ZnMoO4 (P2/c): theory against experiment

Band gap
- calculated, GW (G0W0 from r²SCAN): 3.65 eV
- calculated, r²SCAN0+SOC: 4.54 eV
- calculated, vdW-DF3-opt2: 2.13 eV
- calculated, LDA: 2.10 eV
- calculated, LC-ωPBE: 9.19 eV
- calculated, r²SCAN+D3(BJ)-ATM: 2.52 eV
- calculated, LAK: 2.62 eV
- calculated, MS-PBEl: 2.52 eV
- calculated, HLE17: 2.45 eV
- calculated, LDA+U: 2.70 eV
- calculated, r²SCAN+U+rVV10: 2.57 eV
- calculated, r²SCAN: 2.53 eV
- calculated, HSE: 3.56 eV
- calculated, OFR2: 2.13 eV
- lab: 3.17 eV (optical gap, at an unstated temperature, by optical absorption, on a powder of microcrystals)
- lab: 3.22 eV (wolframite)

Highest zone-center phonon (calculated without LO-TO splitting)
- calculated, MACE-MPA-0 (machine-learned potential): 817 cm⁻¹
- calculated, LDA: 875 cm⁻¹
- calculated, LC-ωPBE: 965.6 cm⁻¹
- calculated, GGA-PBEsol: 859 cm⁻¹
- calculated, PET-OMat-S (machine-learned potential): 800.7 cm⁻¹
- calculated, r²SCAN+rVV10: 883 cm⁻¹
- calculated, r²SCAN+D4: 884 cm⁻¹
- calculated, r²SCAN: 878.6 cm⁻¹
- calculated, HSE: 916.5 cm⁻¹
- calculated, r²SCANh: 905 cm⁻¹
- lab: 878 cm⁻¹ (powder, FT-Raman)